## CuC$_{3}$N$_{2}$H$_{4}$Cl$_{3}$ (space group P$\bar{1}$)
r2SCAN+rVV10 results
average volume per atom: 12.6 Å³/atom
measured: volume 13.16 Å³/atom (293 K, diffraction)

## Ag1 Au2 In1 (space group I4/mmm)
DFT-r2SCAN results
average volume per atom: 18.4 Å³/atom

## Fr1 K2 Po4 Ta1 (space group I$\bar{4}$2m)
r2SCAN+rVV10 results
average volume per atom: 43.9 Å³/atom

## Mg1 Si1 Yb1 (space group Pnma)
DFT-r2SCAN results
average volume per atom: 21.8 Å³/atom

## ScZrZnGa (space group F-43m)
DFT-r2SCAN results
average volume per atom: 18.4 Å³/atom

## Ca1 O6 Rh1 Te1 (space group P$\bar{3}$1c)
DFT-r2SCAN results
average volume per atom: 13.0 Å³/atom

## Au3 Ba3 Ga1 (space group C2/m)
DFT-r2SCAN results
average volume per atom: 31.4 Å³/atom

## Mg1 Pd1 Sn1 (space group F$\bar{4}$3m)
DFT-r2SCAN results
average volume per atom: 20.8 Å³/atom

## Br4 S1 Tl6 (space group P4/mnc)
r2SCAN+rVV10 results
average volume per atom: 31.5 Å³/atom

## O6 Pu1 Te1 Tl1 (space group C2/m)
DFT-r2SCAN results
average volume per atom: 17.0 Å³/atom

## Ca1 K2 O4 Ti1 (space group Pmn2$_{1}$)
DFT-r2SCAN results
average volume per atom: 18.5 Å³/atom

## N1 Nb2 Pt1 (space group Cmcm)
DFT-r2SCAN results
average volume per atom: 13.6 Å³/atom

## Se8 Ta1 V3 (space group R$\bar{3}$m)
r2SCAN+rVV10 results
average volume per atom: 21.8 Å³/atom

## Ag1 Br1 H1 I1 (space group R3m)
r2SCAN+rVV10 results
average volume per atom: 29.9 Å³/atom

## H1 Pm1 Te1 (space group P$\bar{6}$m2)
DFT-r2SCAN results
average volume per atom: 21.1 Å³/atom

## F1 H1 Pu1 (space group P4/nmm)
DFT-r2SCAN results
average volume per atom: 14.6 Å³/atom

## C2 K1 O6 Sb1 (space group C2/c)
DFT-r2SCAN results
average volume per atom: 15.1 Å³/atom

## Ag1 Rh1 Sr4 (space group C2/c)
DFT-r2SCAN results
average volume per atom: 35.4 Å³/atom

## K3 Se6 Tl1 U2 (space group C2/m)
r2SCAN+rVV10 results
average volume per atom: 30.8 Å³/atom

## CsTlVS3 (space group P-1)
r2SCAN+rVV10 results
average volume per atom: 29.6 Å³/atom

## AgAl (space group Pmmn)
DFT-r2SCAN results
average volume per atom: 16.3 Å³/atom
measured: AgAl (R-3m): volume 17.18 Å³/atom (diffraction)

## InTi3S6 (space group R-3)
DFT-r2SCAN results
average volume per atom: 23.2 Å³/atom

## Ge2 Sb1 Zr5 (space group I4/mcm)
DFT-r2SCAN results
average volume per atom: 20.6 Å³/atom

## Ca2 N4 Np1 Sr1 (space group Imma)
DFT-r2SCAN results
average volume per atom: 15.5 Å³/atom

## Li3Mn5Cr3O16 (space group Cm)
r2SCAN+U results
average volume per atom: 10.1 Å³/atom

## Tl3Cu2F7 (space group I4/mmm)
r2SCAN+U results
average volume per atom: 15.7 Å³/atom

## F12 Pu1 Rb2 Zn3 (space group C2/m)
r2SCAN+U results
average volume per atom: 14.9 Å³/atom

## Ga9 Pd3 Sr1 (space group C2/m)
DFT-r2SCAN results
average volume per atom: 17.1 Å³/atom

## Cu1 Sb5 Ti10 (space group I422)
DFT-r2SCAN results
average volume per atom: 17.9 Å³/atom

## La4 N1 Sb1 Se2 (space group Cmcm)
r2SCAN+rVV10 results
average volume per atom: 28.7 Å³/atom

## P3 Pd1 Sr2 Zn2 (space group P6$_{3}$/mmc)
DFT-r2SCAN results
average volume per atom: 21.1 Å³/atom

## Cl6 Cs1 Pu1 Sn1 (space group P312)
r2SCAN+U results
average volume per atom: 39.0 Å³/atom